At the PET-OMAD-S (machine-learned potential) level, Ge2HfN4 (Pm) ((010) biaxial strain, ε = +3%) shows a volume of 14.3 Å³/atom. At the LDA level, B3 zinc(II) oxide ((111) biaxial strain, ε = +1.5%) shows a volume of 11.7 Å³/atom. As measured, unstrained ZnO (P63mc) has a volume of 11.80 Å³/atom (diffraction). According to PET-OMat-S (machine-learned potential), Fe2GaP (P21) ((001) biaxial strain, ε = +1.5%) has a volume of 12.0 Å³/atom. According to PET-OMAD-S (machine-learned potential), BaSrHf2O6 (P4/mmm) (uniaxial [001] strain of -1.2%) has a volume of 13.9 Å³/atom. According to PBE, TaW3Si8 (C2/m) has a volume of 14.0 Å³/atom. According to GFN1-xTB (tight binding), GaP (gallium(III) phosphide) (R-3m) ((11-20) biaxial strain, ε = +1%) has a volume of 23.9 Å³/atom. In experiments on unstrained GaP (F-43m), the volume is 20.24 Å³/atom (diffraction). According to SevenNet-0 (machine-learned potential), Hf4C3N (Pm-3m) has a volume of 12.3 Å³/atom. At the rigid-ion Morse (force field) level, magnesium metagermanate ilmenite (pressurized to 6 GPa) shows a volume of 9.6 Å³/atom. As measured, MgGeO3 (R-3) at ambient pressure has a volume of 9.67 Å³/atom (diffraction). According to PBE, Pb2ScTaS6 (C2/m) has a volume of 23.1 Å³/atom. At the WC level, CuAu-ordered In0.5Ga0.5Sb (P-4m2) shows a volume of 32.1 Å³/atom. According to vdW-DF-cx, NaNbSe2 (P63/mmc) has a volume of 20.5 Å³/atom. As measured, it has a volume of 20.10 Å³/atom (diffraction). At the SevenNet-0+D3(BJ) (machine-learned potential) level, WSeTe (P-3m1) shows a volume of 22.4 Å³/atom. At the PBEsol level, InGa2N2As (P3m1) (-2% biaxial strain in the (11-20) plane) shows a volume of 15.9 Å³/atom. According to PBE, MgZnAl4O8 (Cm) ((001) biaxial strain, ε = -0.75%) has a volume of 10.0 Å³/atom. According to PBEsol, LaLuO3 (lanthanum lutetium oxide) (P3m1) has a volume of 14.3 Å³/atom. According to PBEsol, TiSiC2 (P63mc) has a volume of 11.6 Å³/atom. At the PBEsol level, Cd3ZnS3Se (R3m) shows a volume of 24.0 Å³/atom. At the r2SCAN+SOC level, InGaAsSb (R3m) shows a volume of 28.7 Å³/atom. At the PBE level, GeSi3O8 (Cmmm) (-2.25% uniaxial strain along [010]) shows a volume of 8.3 Å³/atom. At the LDA level, ordered Sn0.5Ge0.5 (P3m1) ((0001) biaxial strain, ε = +1%) shows a volume of 28.6 Å³/atom. At the MACE-MPA-0 (machine-learned potential) level, Zr2VRu3Si3 (Amm2) ((001) biaxial strain, ε = -2.4%) shows a volume of 14.9 Å³/atom. According to PBE, Hg4TeSe3 (P-43m) (+1% biaxial strain in the (001) plane) has a volume of 32.7 Å³/atom. At the PET-OMat-S (machine-learned potential) level, CdZn5S3Se3 (Cm) ((100) biaxial strain, ε = +3%) shows a volume of 23.8 Å³/atom. At the PBEsol level, LaMoP3 (Ama2) (pressurized to 2 GPa) shows a volume of 21.8 Å³/atom.